Simulation summary

* Pb2Zn2SSe3 (R3m), on the lattice of Hg2Zn2SSe3: DFT (r2SCAN) lowest optical phonon at the zone centre (negative if imaginary) -51.50 cm⁻¹
* monoclinic W4Se5STe2 (Cm, #8): rVV10 mean electron mass 0.49 electron masses
* tetragonal CoGa2 (P4/mmm, #123): DFT (r2SCAN) density of states within about 0.2 eV of the Fermi level 0.507 states/eV per atom, mean Fermi velocity 5.546 10⁵ m/s, Drude plasma energy (mean over directions) 5.921 eV, Drude plasma energy (in the basal plane) 6.408 eV, Drude plasma energy (along c) 4.803 eV, resistivity times mean free path, ρλ (mean over directions) 9.375 10⁻¹⁶ Ω m²
* cubic Rb2NaAsCl6 (Fm-3m, #225): TASK onset of strong absorption (10 per μm) 4.259 eV, reflectance at 589 nm 8.228 %, refractive index at 589 nm 1.804, extinction coefficient at 589 nm 0.000, refractive index at 193 nm 2.470, extinction coefficient at 193 nm 0.482
* trigonal Cd2Zn2SeTe3 (P3m1, #156): DFT (r2SCAN) volume 30.3 Å³ per atom
* Li9Bi2Sb (Immm): DFT-PBEsol mean distance from Bi to its 8 nearest neighbours 2.871 Å
* trigonal ordered Ga0.625Al0.375As (P3m1, #156): hybrid DFT (HSE06) calculated band gap 1.64 eV
* tetragonal LaIrGeN (P4/nmm, #129): hybrid DFT (HSE06) energy of formation -1.01 eV per atom
* orthorhombic AuGaSSe (I212121, #24): hybrid DFT (HSE06) energy of formation -0.43 eV per atom
* MnNiGa (P63/mmc): MS-PBEl net moment 1.19 μB per atom
* rock-salt scandium monosulphide (Fm-3m, #225): DFT-PBEsol volume 17.0 Å³ per atom [lab value: volume = 17.23 Å³/atom (diffraction)]
* orthorhombic Ga5Sb3Se3 (Pmm2, #25): r2SCAN-L hole mass (harmonic mean over directions) 0.220 m_e